Computed values

According to r²SCAN with spin-orbit coupling, BaPtSi (space group P2_13) has a r2SCAN average energy separation of spin-split bands at the Fermi level of 89 meV.
At the r²SCAN+rVV10 level, RbBa2AgO4 (space group I4/mmm) shows a theoretical minimum direct band gap of 2.05 eV.
At the HSE06 hybrid DFT level, YbB2S4 (space group I422) shows a theoretical minimum direct band gap of 1.98 eV.
At the r2SCAN meta-GGA level, Sm3Er3Tl2 (space group Im-3m) (remark: 4f moments left out) shows a maximum local magnetic moment of 0.36 μ_B, a magnetization of 0.15 T, an abs((N_↑ − N_↓)/(N_↑ + N_↓)) at EF of 15 % and an energy of the lowest non-ferromagnetic order relative to the ferromagnetic state of 11 meV per magnetic atom.
At the r2SCAN meta-GGA level, thallium bismuth disulfide (space group P6_3/mmc) shows an effective hole mass mh* along the direction of largest mass of 0.33 m0, a hole DOS mass of 0.24 m0, a separation ΔE between the top valence band and the next lower band at the hole band edge of 0.82 eV, a minimum splitting between the top two valence bands near the VBM of 0.62 eV and a maximum electron or hole effective mass over all directions of 0.33 m0.
At the r²SCAN, averaged at 300 K level, Lu3InO6 (space group R-3) shows an avg. mh* of 3.93 m0.
According to phonons alone in r²SCAN, at 300 K, LaYON (space group R3m) has a mean free path of conduction electrons at 300 K with the r2SCAN meta-GGA of 4.5 nm.
At the r²SCAN+rVV10 level, Pb2IBr2Cl (space group Pmc2_1) shows an electron effective mass m* of 0.71 m0.
According to DFT (PBEsol), shandite-type Pd3Tl2S2 has an αK_T (PBEsol, 300 K) of 3.81 MPa/K.
According to r2SCAN meta-GGA, In3AsTe2Br2 (space group P3m1) has a theoretical electronic band gap of 1.2 eV.
At the HSE06 hybrid DFT level, SrAg4Bi2 (space group R-3m) shows a theoretical electronic band gap of 0.0 eV.
At the G0W0@r²SCAN (with r²SCAN's spin-orbit coupling added) level, Li3BiTe3 (space group R3c) shows a theoretical G0W0+SOC direct band gap of 2.46 eV and a theoretical G₀W₀+SOC gap difference Eg(direct) − Eg(fundamental) of 0.34 eV.
According to r²SCAN+rVV10, cinnabar-type mercury(II) selenide has a static k value of 23. Experiment gives HgSe (F-43m) a static permittivity of 25.6 (reflectivity).
According to r2SCAN meta-GGA, Li3Be2Si2 (space group R-3m) has an average volume per atom of 13 Å³ per atom.
According to r2SCAN meta-GGA, TiInSnB (space group P-3m1) has an average volume per atom of 18 Å³ per atom.
At the r2SCAN meta-GGA level, diantimony tritelluride (space group P-3m1) shows a heat of formation of -0.1 eV/atom. As measured, Sb2Te3 (rhombohedral, R-3m) has a formation enthalpy of -56.5 kJ/mol (298 K).
According to r2SCAN meta-GGA, RbLu2O2F3 (space group Cmmm) has an electronic part of the relative permittivity (εel) of 2.76, a lowest optical phonon frequency at Γ of 54 cm^-1 and a highest optical phonon frequency for q → 0 including the nonanalytic term of 621 cm^-1.
At the DFT (PBE) level, CsHfS2 (space group R-3m) shows a density ρ of 6.24 g/cc, an E_hull (compound itself excluded from the hull) of 129 meV/atom, a cohesive energy of the solid of 4.71 eV/atom and a density of states at the Fermi level of 0.38 per eV per atom.
At the r²SCAN, of the electrons alone level, AgLuTe2 (space group P3m1) shows a n of 2.931 and a birefringence of 0.068.
At the HSE06 hybrid DFT level, indium monobromide (space group Pm-3m) shows a theoretical electronic band gap of 1.4 eV. In the lab, InBr (Cmcm) shows a band gap of 2.13 eV (single crystal, 2 K, wavelength-modulated absorption).
At the HSE06 hybrid DFT level, MgBe2As2 (space group P-3m1) shows a static k value of 18.
At the r²SCAN+D4 level, niobium(IV) oxychloride (space group C2) shows an average volume per atom of 21 Å³ per atom.
At the r2SCAN meta-GGA level, Cu4TiS4 (space group P-43m) shows an electronic contribution to the dielectric constant from r2SCAN of 8.90.
According to DFT (PBEsol), La3Th (space group Pm-3m) has a net spin moment of 0.0 μB/atom.
At the HSE06 hybrid DFT level, BiSiTe3 (space group R-3) shows a theoretical minimum direct band gap of 1.29 eV. In the lab, it shows a band gap of 0.25 eV (infrared absorption edge).
According to r2SCAN meta-GGA, LaYBe4C4 (space group P4/mmm) has a heat of formation of -0.2 eV/atom.
According to r²SCAN+rVV10, Nb4AsPTe4 (space group P-3m1) has a density ρ of 7.02 g/cc, an E_hull (compound itself excluded from the hull) of 84 meV/atom, a cohesive energy of the solid of 5.00 eV/atom and a density of states at the Fermi level of 0.44 per eV per atom.
At the r²SCAN+rVV10 level, Nb6NiPd (space group Pm-3) shows an average volume per atom of 17 Å³ per atom.
According to r²SCAN+rVV10, K3VO4 (space group I-43m) has a net spin moment of 0.0 μB/atom.
At the r2SCAN meta-GGA level, NaNbSe2 (space group P6_3/mmc) shows an electronic contribution to the dielectric constant from r2SCAN of 11.66.
At the r2SCAN meta-GGA level, ThRh2Ge2 (space group I4/mmm) shows a density ρ of 10.69 g/cc, an E_hull (compound itself excluded from the hull) of 23 meV/atom, a cohesive energy of the solid of 5.84 eV/atom and a density of states at the Fermi level of 0.64 per eV per atom.
According to r2SCAN meta-GGA, HfSnO3 (space group R-3) has an electron effective mass m* of 0.90 m0.